1. MoSeTe (space group P-6m2), +2.25% biaxial strain in the (0001) plane: rev-vdW-DF2 (remark: doubtful: the gap is so narrow that the bands may be inverted) average electron effective mass 0.66 m_e
2. Al7Ga2P3As6 (space group Cm), -1.5% uniaxial strain along [100]: GFN1-xTB (tight binding) strain energy per atom 1.323 meV per atom, σ (uniaxial, tension positive) -1.296 GPa
3. YScN2 (space group P3m1): vdW-DF2 (remark: doubtful: it includes the strain energy of another functional's geometry) E_f -2.07 eV/atom
4. ordered Al0.25Ga0.75N (space group P3m1): rSCAN (remark: doubtful: it includes the strain energy of another functional's geometry) E_f -0.86 eV/atom
5. HfTaN2 (space group P-6m2), +1.5% uniaxial strain along [0001], other dimensions held: PET-OMAD-S (machine-learned potential) (remark: without LO-TO splitting) highest optical phonon frequency at Γ 626 cm^-1
6. WCd2C2 (space group Imm2): DFT (PBEsol) E_f 1.05 eV/atom
7. PbCdCu2O4 (space group P4mm): LDA+U net magnetization 0.00 μB per atom
8. Hf2ZrS3Se3 (space group P3m1), -0.75% biaxial strain in the (0001) plane: rev-vdW-DF2 strain energy per atom 1.257 meV per atom, mean in-plane normal stress in the tension-positive convention -0.967 GPa
9. HfSe2, free-standing 2D crystal, same cell size and shape as HfS2: HSE06 hybrid DFT computed bandgap energy 0.66 eV
10. hexagonal LaH3O3 (space group P63/m): DFT (PBE) V/N 10.4 Å³/atom
11. Pb4SSeTe2 (space group Pm): r2SCAN meta-GGA (remark: doubtful) harmonic average of the effective mass of holes over crystal directions 0.147 m_e
12. CuPt-type In0.5Ga0.5P, +1.5% [0001] uniaxial strain, lateral dimensions fixed: GFN1-xTB (tight binding) (remark: without LO-TO splitting) highest optical phonon frequency at Γ 336 cm^-1; vs lab value: unstrained In0.5Ga0.5P (alloy, F-43m): highest zone-centre phonon = 372 cm⁻¹ (infrared transmission)
13. Pb2KPCl2 (space group P-6m2): PET-MAD-S 1.6 (machine-learned potential) lowest ω_opt(Γ) (< 0 if imaginary) 36.32 cm^-1
14. Al6WTi (space group P4/mmm): EAM (force field) (remark: doubtful: it relaxed to a cell whose proportions differ from the given one's by over 8%) V/N 16.8 Å³/atom
15. TaGaSr2O6 (space group I4/m), -3% [001] uniaxial strain, lateral dimensions fixed: HSE06@PBE computed bandgap energy 6.10 eV
16. Bi2Zn3S2Cl8 (space group C2/m), under biaxial strain of -1.5% in the (001) plane: optB88-vdW computed minimum vertical band gap 2.730 eV